With r2SCAN, we obtain for Mg2InPN4 (Pmn21) a static dielectric constant κ of 9.2. With PBEsol, we obtain for Li$_2$CdI$_4$ (P$\bar{4}$2m) a static dielectric constant κ of 5.9. With r2SCAN, we obtain for RbHg$_2$InSe$_4$ (I222) (at the lattice parameters of CsHg$_2$InSe$_4$) a static dielectric constant κ of 8.2. With PBEsol, we obtain for MgZn$_2$O$_3$ (Cc) a static dielectric constant κ of 8.3. Calculations on NbRuAs (F$\bar{4}$3m) with r2SCAN yield a static dielectric constant κ of 33.9. Calculations on AgMgZnGaS4 (I-4) with PBEsol yield a static dielectric constant κ of 8.7. In the lab, unstrained Mg2SiO4 (forsterite, orthorhombic, Pnma) shows a static permittivity of 6.2. Calculations on Mg$_2$SiO$_4$ (Fd$\bar{3}$m) ((110) in-plane biaxial strain of +3%, no out-of-plane cell relaxation) with r2SCAN yield a static dielectric constant κ of 8.7. With PBEsol, we obtain for BeZnCd$_2$S$_2$Se$_2$ (Pm) a static dielectric constant κ of 9.7. With r2SCAN+D3(BJ)-ATM, we obtain for ordered Rb$_{0.5}$Li$_{0.5}$Br (Immm) (P = 3 GPa) a static dielectric constant κ of 5.1. Calculations on BaSrAg$_2$S$_2$Se (Cm) with PBEsol (remark: doubtful) yield a static dielectric constant κ of 13.4. Calculations on LuPO$_4$ (P4/nbm) with r2SCAN+D3(BJ) yield a static dielectric constant κ of 10.9. Calculations on CsLiZnS2 (I-4m2) with r2SCAN yield a static dielectric constant κ of 9.0. With PBEsol, we obtain for CsCaP (P4/nmm) (-0.5% equibiaxial strain in (001)) a static dielectric constant κ of 12.7. With PBEsol, we obtain for K$_2$CaZn$_2$Te$_4$ (C2/m) (at the lattice parameters of K$_2$CaCd$_2$Te$_4$) (remark: doubtful) a static dielectric constant κ of 13.7. With LDA, we obtain for Na$_2$LiRhH$_6$ (Fm$\bar{3}$m) a static dielectric constant κ of 10.5. Calculations on Lu$_4$N$_2$O$_3$ (C2/m) with r2SCAN yield a static dielectric constant κ of 18.8. Experiment gives LuF3 (Pnma) a static permittivity of 9.093 (along a, 295 K, polarized infrared reflectance). With r2SCAN, we obtain for LuF3 (Pm-3m) (started as Pm-3m) a static dielectric constant κ of 6.0. Calculations on Cs$_3$Cu$_3$As$_2$ (R$\bar{3}$m) with r2SCAN yield a static dielectric constant κ of 11.6. With PBEsol, we obtain for Ra$_3$SrS$_4$ (Cmmm) a static dielectric constant κ of 15.4. With PBEsol, we obtain for Ruddlesden-Popper Ba$_2$ZrO$_4$ (I4/mmm) a static dielectric constant κ of 46.3. Calculations on CaAl$_2$Te$_4$ (P4/nbm) ((001) in-plane biaxial strain of +1%, no out-of-plane cell relaxation) with PBEsol (remark: doubtful) yield a static dielectric constant κ of 14.2. Calculations on CsBH$_4$ (F$\bar{4}$3m) with r2SCAN yield a static dielectric constant κ of 4.7. Calculations on CsKBi$_2$O$_5$ (P1) with PBEsol yield a static dielectric constant κ of 11.9. With r2SCAN+D4, we obtain for NaH$_3$N$_3$C$_3$O$_3$Cl (R3m) (-2.25% equibiaxial strain in (0001)) a static dielectric constant κ of 4.0.